{"formula": "Ru3Sc2ZrP3", "sg": "Amm2", "xc": "DFT-PBE", "calculated band gap [eV]": 0.0}
{"formula": "Co2CaAs2", "sg": "I4/mmm", "experiment": "ordered moment 0.37 μB (for Co, 10 K, saturation magnetisation)", "xc": "DFT-PBEsol", "density of states within about 0.2 eV of the Fermi level [states/eV per atom]": 0.566, "spin polarisation near the Fermi level [%]": 22.47, "largest spin moment on one atom [μB]": 0.596}
{"formula": "NbTiHfN3", "sg": "C2", "xc": "DFT-r2SCAN", "lattice constant a [Å]": 5.364, "lattice constant b [Å]": 9.419, "lattice constant c [Å]": 3.106, "density [g/cm³]": 9.372, "mean distance to the nearest neighbour [Å]": 2.166, "mean distance from Hf to its 6 nearest neighbours [Å]": 2.189}
{"formula": "manganese silicon nitride", "sg": "Pna21", "case": "indium at the silicon position, site fraction 1/8", "xc": "DFT-r2SCAN", "lattice constant a [Å]": 5.336, "lattice constant b [Å]": 6.487, "lattice constant c [Å]": 5.090, "mean distance from the doped site to its 4 nearest neighbours [Å]": 2.095, "change in volume per atom [%]": 2.908}
{"formula": "SnSSe", "sg": "P3m1", "case": "neutral vacancy on the sulfur sublattice (site 2 of 2), 24-atom simulation cell, with respect to the elemental phases", "xc": "optB88-vdW", "remark": "doubtful: it includes the strain energy of another functional's geometry", "formation energy [eV]": 1.5}
{"formula": "Al3As2Sb", "sg": "Imm2", "xc": "TPSS", "calculated smallest direct gap [eV]": 1.120}
{"formula": "MoV2O8", "sg": "P2", "xc": "DFT-HSE06", "calculated band gap [eV]": 2.0}
{"formula": "B2 FeCo", "experiment": "ordered moment 2.9 μB (for Fe, ordered alloy, neutron diffraction and magnetometer)", "xc": "DFT-PBE", "density of states within about 0.4 eV of the Fermi level [states/eV per atom]": 0.657, "spin polarisation near the Fermi level [%]": -54.66, "largest spin moment on one atom [μB]": 2.860}